Calculated properties

Within r2SCAN+rVV10, trigonal MoReS3Te in P3m1 is found to have a net moment of 0.12 μB/atom.
orthorhombic SrNiO2 in Pnma (in the unit cell of SrZnO2) was studied in DFT (PBE), where its net moment equals 0.49 μB/atom.
Within MACE-MPA-0 (machine-learned potential), Ca4PSbO in Amm2 (Amm2 order with 67% unlike pairs) is found to have a volume of 24.3 Å³/atom.
cubic MnFeAuAl in F-43m was studied in DFT (PBE), where its net moment equals 1.21 μB/atom.
monoclinic LiFeP2O7 in P21 (+3% (001) biaxial strain) was studied in DFT (PBEsol), where its lattice constant a equals 5.006 Å, its lattice constant b equals 8.356 Å, its lattice constant c equals 6.847 Å, its density equals 2.897 g/cm³, its mean distance to the nearest neighbour equals 1.611 Å and its shortest distance from O to its first shell of neighbours equals 1.518 Å. In experiments on LiFeP2O7 (P21), a = 4.823, b = 8.081, c = 6.942 Å (powder, diffraction, on the paper's own axes).
Within MACE-MPA-0 (machine-learned potential), Cd2HgF6 in P-3m1 (-3% biaxial strain in the (0001) plane) is found to have a volume of 14.2 Å³/atom.
Within DFT (PBE), MnNiBi2 in P-3m1 is found to have a density of states within about 0.2 eV of the Fermi level of 0.691 states/eV per atom, a spin polarisation near the Fermi level of -31.16 % and a largest spin moment on one atom of 3.670 μB.
Within HSE06@PBE, trigonal PbCdSeTe in P3m1 is found to have a calculated smallest direct gap of 1.483 eV.
cubic Sr2FeMnO6 in Fm-3m was studied in DFT (LDA), where its net moment equals 0.64 μB/atom.
tetragonal PbTiO3 in P4mm (biaxially strained by +2% in the (110) plane, cell otherwise fixed) was studied in GW (G₀W₀@PBE), where its calculated smallest direct gap equals 3.986 eV.
tetragonal In2AlP3 in I-4m2 was studied in PBE+D3(BJ), where its bulk modulus equals 72 GPa.
Within PET-MAD-S 1.6 (machine-learned potential), orthorhombic CdHgBe3Se5 in Imm2 is found to have a volume of 21.5 Å³/atom.
Within PBE+U, monoclinic LiV2P2O8 in P21 is found to have a lattice constant a of 4.838 Å, a lattice constant b of 10.34 Å, a lattice constant c of 5.935 Å and a β of the conventional cell of 90.80 °.
Within DFT (PBEsol), orthorhombic InAlPAs in Pmm2 (+1% axial strain in the [001] direction) is found to have a lattice constant a of 4.053 Å, a lattice constant b of 4.080 Å, a lattice constant c of 5.830 Å, a density of 4.266 g/cm³, a mean distance to the nearest neighbour of 2.454 Å and a shortest distance from As to its first shell of neighbours of 2.463 Å.
Within PW91, hexagonal InCoO3 in P63/mmc is found to have a net moment of 0.34 μB/atom.
Within DFT (PBEsol), monoclinic YSc2In3N6 in Cm (remark: doubtful) is found to have a hole mass (harmonic mean over directions) of 0.625 m_e.
tetragonal Ta3Nb4N7 in I4mm was studied in PET-OMat-S (machine-learned potential) (remark: without LO-TO splitting), where its top optical phonon equals 577 cm-1.
Within GW (G₀W₀@PBE), orthorhombic HfSiO4 in Cmmm is found to have a calculated smallest direct gap of 3.819 eV.
rock-salt LaSb (+2% (001) biaxial strain) was studied in rSCAN (remark: doubtful), where its density of states within about 0.2 eV of the Fermi level equals 0.071 states/eV per atom.
orthorhombic La2Ti2O7 in Cmc21 (+1% (001) biaxial strain) was studied in PET-MAD-S 1.6 (machine-learned potential), where its volume equals 12.8 Å³/atom. Measurements on unstrained La2Ti2O7 (P21) find a volume of 12.65 Å³/atom (diffraction).
rhombohedral ZnCdGeSiO6 in R3 (+2% axial strain in the [0001] direction) was studied in DFT (PBEsol), where its mean electron mass equals 0.25 m_e.
monoclinic CsVAs2Te7 in C2 was studied in DFT (PBE), where its lattice constant a equals 10.80 Å, its lattice constant b equals 11.72 Å, its lattice constant c equals 7.583 Å, its density equals 4.318 g/cm³, its mean distance to the nearest neighbour equals 2.771 Å and its β of the conventional cell equals 100.7 °.
orthorhombic MgCdZn2O4 in Pmm2 (-1% (100) biaxial strain) was studied in MACE-MPA-0 (machine-learned potential), where its volume equals 13.2 Å³/atom.
Within DFT (PBE), tetragonal Na2Pb2Cl3I3 in P-4m2 is found to have a calculated smallest direct gap of 2.193 eV.
monoclinic ordered InSb0.625As0.375 in Pm was studied in PET-OMat-S (machine-learned potential) (remark: without LO-TO splitting), where its top optical phonon equals 196 cm-1.
NbMo3 in Cmmm (+1% uniaxial strain along [010]) was studied in PET-OMat-S (machine-learned potential), where its volume equals 16.4 Å³/atom.
Within PET-MAD-S 1.6 (machine-learned potential), rhombohedral Li4GaBSb2 in R-3m (P = 6 GPa) is found to have a volume of 15.3 Å³/atom.
Within PBE+D3(BJ), rhombohedral PbSiAs2 in R3m is found to have a density of 5.636 g/cm³, a mean distance to the nearest neighbour of 2.458 Å, a lattice constant a of 3.882 Å, a lattice constant c of 26.07 Å and a mean distance from the Si site to its 4 nearest neighbours of 2.430 Å.
tetragonal Be3CaO4 in I-42m was studied in DFT (PBE), where its mean electron mass equals 0.48 m_e.
orthorhombic In2GaAlSb4 in Pmm2 (-3% axial strain in the [010] direction) was studied in DFT (r2SCAN), where its energy relative to the unstrained cell equals 6.924 meV/atom and its uniaxial stress, positive in tension equals -2.322 GPa.
Within DFT (r2SCAN), orthorhombic ordered Sn0.5Si0.5O2 in Cmmm (+6.75% [001]/[010] shear strain) is found to have a mean distance to the nearest neighbour of 1.815 Å, a shortest distance from Sn to its first shell of neighbours of 2.013 Å and a longest distance from Sn to its first shell of neighbours of 2.070 Å.
cubic BaSnO3 (+1.2% (110) biaxial strain) was studied in PET-OMAD-S (machine-learned potential), where its lowest optical phonon at the zone centre (negative if imaginary) equals 99.85 cm⁻¹.